Simulation summary

Crystal; Symmetry; Case; Functional; Remark; Result; observed
Au5CuSn6; P-3m1, #164; -; r2SCAN meta-GGA; -; density of states N(E) averaged over approximately E_F ± 0.4 eV 0.318 states/eV per atom; -
PtFe3; P4/mmm; on the lattice of MnFe3; DFT (PBEsol); -; net spin moment 1.65 μB per atom; unstrained Fe0.75Pt0.25 (Pm-3m): saturation moment per atom = 2.15 μB
WZrS2Te2; P-6m2, #187; -; optB88-vdW; -; cell volume per atom 23.4 Å³/atom; -
Na6CS; P-6m2; on the lattice of Na6CSe; DFT (PBEsol); -; density of states N(E) averaged over approximately E_F ± 0.2 eV 0.243 states/eV per atom; -
HfTiSi2; P21/m; -2.4% uniaxial strain along [100], other dimensions held; DFT (PBE); -; "density of states N(E) averaged over approximately E_F ± 0.2 eV 0.266 states/eV per atom; strain energy per atom 9.543 meV/atom; uniaxial tensile stress (negative in compression) -7.948 GPa"; -
PdCd3; Pm-3m, #221; -; MACE-MPA-0 (machine-learned potential); -; "Hill shear modulus 23.20 GPa; Young's modulus (Voigt–Reuss–Hill average) 63.29 GPa; elastic modulus C11 95.86 GPa; elastic modulus C12 68.39 GPa; elastic modulus C44 32.96 GPa; ν (Hill average) 0.364"; -
Cd2Zn2S3Se; P3m1, #156; -; DFT (PBEsol); -; orientationally averaged effective hole mass (harmonic average) 0.307 m_0; -
AlBNP; P-6m2; -4.5% uniaxial strain along [11-20]; PBE+D3(BJ); -; cell volume per atom 13.6 Å³/atom; -
ZrPCl; P3m1; +1.6% biaxial strain in the (0001) plane, other dimensions held; PBE+D3(BJ); -; "strain energy per atom 4.246 meV/atom; average in-plane stress (tensile positive) 1.910 GPa"; -
TiSi2C3; P3m1, #156; -1.5% equibiaxial strain in (0001); DFT-LDA; -; electron band mass 1.14 m_0; -
BSb; F-43m, #216; -; DFT (PBEsol); -; orientationally averaged effective hole mass (harmonic average) 0.202 m_0; -
ZrNiAl-type HfRuP; -; ε_biax = -3% in the (11-20) plane, all other strains zero; PET-MAD-S 1.6 (machine-learned potential); -; "strain energy per atom 40.59 meV/atom; average in-plane stress (tensile positive) -15.82 GPa"; -
Li2CdSiSe4; I-4; -; DFT (PBEsol); -; calculated energy gap 2.36 eV; -
trirutile-type Li2TiF6; -; -1.5% strain applied along the [100] axis; r2SCAN meta-GGA; -; "lowest optical-branch frequency at the BZ center (negative for an imaginary mode) 70.98 1/cm; mean electronic dielectric constant ε_∞ 2.381; mean long-wavelength refractive index 1.543"; -
In2GeSiO7; Cm, #8; -; SevenNet-0 (machine-learned potential); -; lowest optical-branch frequency at the BZ center (negative for an imaginary mode) 93.98 1/cm; -
ordered InP0.5As0.5; P-4m2, #115; +2.25% strain applied along the [001] axis; r2SCAN meta-GGA; without LO-TO splitting; ω_max(Γ) 298 1/cm; -